First-principles data

formula	symmetry	case	theory	remark	highest Γ-point phonon frequency [cm-1]	observed
La<sub>2</sub>ScIn<sub>9</sub>	P-3m1	-	SevenNet-l3i5 (machine-learned potential)	without LO-TO splitting	124	-
MnCo<sub>2</sub>	P-3m1	-	LDA	without LO-TO splitting	324	-
ordered Cd<sub>0.8</sub>Hg<sub>0.2</sub>S	P3m1	-	Stillinger-Weber (force field)	without LO-TO splitting	382	-
Fe<sub>4</sub>Co<sub>3</sub>Mn	Im-3m	-	PET-OMat-S (machine-learned potential)	without LO-TO splitting	314	-
LaHg<sub>2</sub>	P6/mmm	-3% (0001) biaxial strain, out-of-plane dimension fixed	PET-OMat-S (machine-learned potential)	without LO-TO splitting	130	-
Li3Sb	Fm-3m	on the lattice of Li3Bi	LDA	without LO-TO splitting	321	-
ordered GaSe<sub>0.25</sub>S<sub>0.75</sub>	P3m1	-2.4% (0001) biaxial strain, out-of-plane dimension fixed	PBE+D3(BJ)	without LO-TO splitting	366	-
Ti<sub>2</sub>CoNiGe<sub>2</sub>	Pmn2<sub>1</sub>	-	PET-OMat-S (machine-learned potential)	without LO-TO splitting	304	-
4H-SiC	-	uniaxial strain ∥ [11-20]: -2%	Tersoff (force field)	without LO-TO splitting	1006	unstrained SiC (3C (zinc blende), F-43m): highest zone-centre phonon 797.5 cm⁻¹ (292 K, FTIR reflectance)
antifluorite K<sub>2</sub>O	Fm-3m	uniaxial strain ∥ [111]: +1.6%	LDA	without LO-TO splitting	238	-
Cu<sub>2</sub>InGaO<sub>4</sub>	P-3m1	under biaxial strain of +2.4% in the (10-10) plane	PET-OMat-S (machine-learned potential)	without LO-TO splitting	639	-
beta-GaSe	P63/mmc	+1.12% shear strain between [1-100] and [0001]	PBE+D3(BJ)	without LO-TO splitting	303	unstrained GaSe (hexagonal layered (beta), P63/mmc): highest zone-centre phonon 306.4 cm⁻¹ (single crystal, Raman scattering)